First-principles data

* W2Mo3AlN6 in No. 156: BLYP DOS within ~0.4 eV of EF 0.579 states/eV per atom
* Sr2Au2PAs in No. 187, (11-20) surface, 11.0 Å thick film: sX-LDA EA 3.84 eV
* RbNaHgF6 in No. 149, (11-20) surface, 8.8 Å thick film: HSEsol calculated Eg (direct) 0.260 eV
* CaMn2SnO6 in R3, Mg substituting for Mn (site 2 of 2), 1 in 8: DFT-LDA (remark: doubtful: it includes the strain energy of another functional's geometry) substitution energy E_sub -2.57 eV
* Nb3Mo2CrC2N4 in No. 8: DFT (PBEsol) formation energy -0.63 eV/atom
* Nb4CoRu3Al2 in No. 5: DFT (r2SCAN) DOS within ~0.4 eV of EF 0.801 states/eV per atom
* Sr2Pd3 in No. 64, (110) surface, 9.7 Å thick film: DFT (r2SCAN) electron work function 3.12 eV
* V3RhAu in I4mm: optB86b-vdW DOS within ~0.4 eV of EF 0.912 states/eV per atom
* Mg6AlO8 in No. 225: rev-vdW-DF2 DOS within ~0.4 eV of EF 0.579 states/eV per atom
* InSiTe3, two-dimensional crystal: DFT (r2SCAN) a-axis lattice constant 7.118 Å, thickness between the outermost atoms 3.780 Å
* BeAg2SnTe4 in No. 121, (100) surface, 6.1 Å thick film: DFT (r2SCAN) calculated E_gap 0.65 eV
* BaSnS3 in No. 62, (010) surface, 5.9 Å thick film: hybrid DFT (HSE06) average nearest-neighbor distance ⟨dNN⟩ 2.523 Å, z_max − z_min of the slab's atomic positions 6.363 Å, shortest interatomic distance 2.321 Å
* LaPdGaAl2 in No. 44, (010) surface, 8.7 Å thick film: r2SCAN+SOC surface energy σ 1.25 J/m²
* CaCoMnGe2 in I-4m2, Pb substituting for Ge, 1 in 10: DFT (PBEsol) a-axis lattice constant 3.960 Å, c-axis lattice parameter 10.65 Å, average distance from the dopant site to its 5 nearest neighbors 2.612 Å, relative change in mean atomic volume 3.221 %
* Ga3AlPAs3 in No. 25, substitutional mercury impurity at the aluminum site, substitution level 1/4: DFT (r2SCAN) calculated widest band gap in the vicinity of the Fermi level 1.236 eV, calculated occupied-unoccupied gap 0.000 eV
* SrHN in Cmcm: DFT (r2SCAN) a-axis lattice constant 5.208 Å, b 6.320 Å, c-axis lattice parameter 5.464 Å
* Li2MgZrSe3S in No. 6: DFT (PBEsol) harmonic average of the effective mass of holes over crystal directions 0.503 mₑ, shear modulus (VRH average) 31.44 GPa, VRH-averaged elastic modulus E 77.97 GPa, maximum zone-centre phonon frequency ω_max of the modelled cell 332.7 cm^-1, E_mix (ref. Li2MgZrSe4 and Li2MgZrS4, both P2/m) 10.10 meV atom⁻¹, Poisson's ratio (Hill) 0.240
* CuH in P63mc, (11-20) surface, 7.1 Å film: DFT-LDA EA 4.05 eV
* LaN2 in I4/mmm: DFT (r2SCAN) formation energy -0.99 eV/atom
* Au8Sn in No. 139, (001) surface, 6.1 Å thick film: HSE12 DOS within ~0.2 eV of EF 0.228 states/eV per atom
* Hf4TiSSe9, neutral titanium-on-hafnium antisite defect (site 2 of 4) in a sheet, 30-atom simulation cell: HLE17 EA 6.58 eV
* Ag2In2Sn in No. 127, (101) surface, 9.1 Å thick film: PBEsol+D3(BJ) (remark: doubtful: it includes the strain energy of another functional's geometry) surface energy σ 0.95 J/m²
* AgAlSe2 in No. 156: hybrid DFT (HSE06) calculated Eg (direct) 1.989 eV [experiment: AgAlSe2 (I-42d): band gap = 2.55 eV]
* NbSn2PtTe2Se6 in No. 2: rev-vdW-DF2 DOS within ~0.4 eV of EF 0.497 states/eV per atom